Simulation summary

According to HSE06, the (10-10) Pb4S2SeTe surface (space group R-3m) (thickness t = 3.7 Å) has an electron affinity (EA) of 3.6 eV.
At the r2SCAN level, the (10-10) surface of MgLaIr2Ge2 (space group P-3m1) (15.0 Å film) shows a specific surface energy of 1.5 J/m^2.
According to AM05, a substitutional Sn impurity at the Sb site (next to 1 Ga and 3 In) in Ga3In2PSb4 (space group Cm) (on 1 of 12 sublattice sites) has a calculated occupied-unoccupied gap of 0.000 eV.
At the HISS+SOC level, the (11-20) surface of Pb3SnS3Se (space group R3m) (4.2 Å film) (remark: doubtful: it includes the strain energy of another functional's geometry) shows a specific surface energy of 0.1 J/m^2.
According to HSE12s, a neutral vacancy on the Ca sublattice (5-fold site) in Ca5Ge3 (space group I4/mcm) (supercell size: 32 atoms) (remark: doubtful: the average over energy may be far from the value at the Fermi level itself, and can even change the other way) has a density of electronic states g(E) within roughly 0.4 eV on either side of the Fermi level of 0.431 states/eV per atom.
At the vdW-DF3-opt2 level, Br substituting for O (4-fold site) in Ti4O5 (space group I4/m) (1 in 20) shows a density of electronic states g(E) within roughly 0.4 eV on either side of the Fermi level of 0.431 states/eV per atom.
According to PBEsol+D3(BJ), a substitutional Ag impurity at the Ge site in cristobalite-type GeO2 (space group P41212) (on 1 of 8 sublattice sites) (remark: doubtful: it includes the strain energy of another functional's geometry) has a substitutional energy of 7.5 eV.
According to PBEsol, Pb2InLa6 (space group P-62m) has a formation energy from the elements of -0.4 eV atom⁻¹.
At the LDA level, the (010) surface of La3Bi2Te (space group Immm) (9.8 Å film) (remark: doubtful: it includes the strain energy of another functional's geometry) shows a specific surface energy of 0.6 J/m^2.
According to SG4, Cd4ZnS5 (space group Imm2) has a reciprocal of the direction-averaged inverse hole effective mass of 0.323 m_e.
According to N12-SX, BiSb3P4S4 (space group P1) (remark: doubtful: it includes the strain energy of another functional's geometry) has a formation energy referenced to the P1 phases of SbPS and BiPS of -7.179 meV per atom.
At the r²SCAN+rVV10 level, a substitutional Ga impurity at the Co site (next to 8 Fe and 4 Pt) in Ni3Pt4Co3Fe6 (space group Cmmm) (on 1 of 6 sublattice sites) shows a density of electronic states g(E) within roughly 0.4 eV on either side of the Fermi level of 0.548 states/eV per atom, a spin polarization near the Fermi level of -56.50 %, a net magnetic moment of the simulation cell (spin only) of 53.19 μ_B and a max. atomic spin moment ms of 3.210 μ_B.
At the PBEsol level, a substitutional Re impurity at the Pt site in orthorhombic PtSi (space group Pnma) (on 1 of 16 sublattice sites) shows a substitutional energy of 0.7 eV.
According to PET-OMat-S (machine-learned potential), Ti5GeSb2 (space group I4/mcm) has an elastic stiffness constant C44 of 43.71 GPa, a Poisson's ratio (Hill) of 0.288, a polycrystalline longitudinal sound velocity of 5.422 km/s, an isotropic aggregate VS of 2.958 km/s and a θD from the mean sound velocity of 376.7 K.
According to r2SCAN, the (101) La2Sb surface (space group P4/nmm) (thickness t = 8.2 Å) has a calculated VBM–CBM gap of 0.0 eV. In experiments on bulk La2Sb (I4/mmm), the band gap is 0 eV (a metal, no gap).
According to r2SCAN, a substitutional As impurity at the P site (site 2 of 2) in CaP (space group P-62m) (on 1 of 36 sublattice sites) has a substitutional energy of 0.0 eV.
At the HSE06 level, a substitutional Zn impurity at the vanadium site in V2MgO4 (space group I41/amd) (on 1 of 8 sublattice sites) shows a net magnetic moment of the simulation cell (spin only) of 1 μ_B and a max. atomic spin moment ms of 1.836 μ_B.
At the r2SCAN level, CaSrBa2SeS3 (space group Pm) shows a formation energy from the elements of -2.4 eV atom⁻¹.
At the PBEsol level, the (100) RuNb2Si2 surface (space group P4/mbm) (thickness t = 9.1 Å) shows a specific surface energy of 2.9 J/m^2.
At the r²SCAN+SOC level, Ba2Pd4AuSn3 (space group P-4m2) (remark: doubtful: it includes the strain energy of another functional's geometry) shows a formation energy from the elements of -0.7 eV atom⁻¹.
According to HSE06, the (10-10) surface of TaReSi (space group P-62m) (17.8 Å film) (remark: doubtful: it includes the strain energy of another functional's geometry) has a specific surface energy of 2.6 J/m^2.
At the PBEsol level, the (010) Sn2Ni3Sb2 surface (space group Cm) (thickness t = 10.1 Å) shows an E_vac − EF of 4.6 eV.
According to PBEsol, the (11-20) Cu2NiRu surface (space group R3m) (thickness t = 3.9 Å) has a mean nearest-neighbour distance of 2.395 Å, a film thickness (nucleus to nucleus) of 2.430 Å and a minimum nearest-neighbour distance of 2.307 Å.
According to r2SCAN, In2Sc3Mg (space group P4/mmm) has a mean atomic volume of 22 Å^3/atom.
According to HSE06, SnGe4SSe4 (space group Cm) has a calculated widest band gap in the vicinity of the Fermi level of 0.354 eV and a calculated occupied-unoccupied gap of 0.354 eV.
According to r2SCAN, Au at a substitutional site in fcc Fe (on 1 of 27 sublattice sites) has a substitutional energy of 0.2 eV.
At the SevenNet-l3i5 (machine-learned potential) level, neutral Cu in an interstitial position in TlAsTe2 (space group R3m) (vs. pure elements, 28 atoms/cell) shows a formation enthalpy of 0.0 eV.
At the HSE06 level, Sn2ZnIn2Mg (space group Ibam) (remark: doubtful: it includes the strain energy of another functional's geometry) shows a formation energy from the elements of 0.0 eV atom⁻¹.
At the TASK level, the (010) Al5NP3As surface (space group Imm2) (thickness t = 7.5 Å) shows an ionization potential of 5.4 eV.
At the r2SCAN level, CaAu8Al4 (space group C2/m) shows an a-axis length of 10.66 Å, a lattice constant b of 9.097 Å and a c-axis length of 5.549 Å.
According to PBEsol, a neutral vacancy on the Co sublattice in Co3SrB2 (space group P6/mmm) (supercell size: 36 atoms) has a density of electronic states g(E) within roughly 0.4 eV on either side of the Fermi level of 0.537 states/eV per atom.
At the WC level, Al5PAs4 (space group Imm2) shows a reciprocal of the direction-averaged inverse hole effective mass of 0.304 m_e.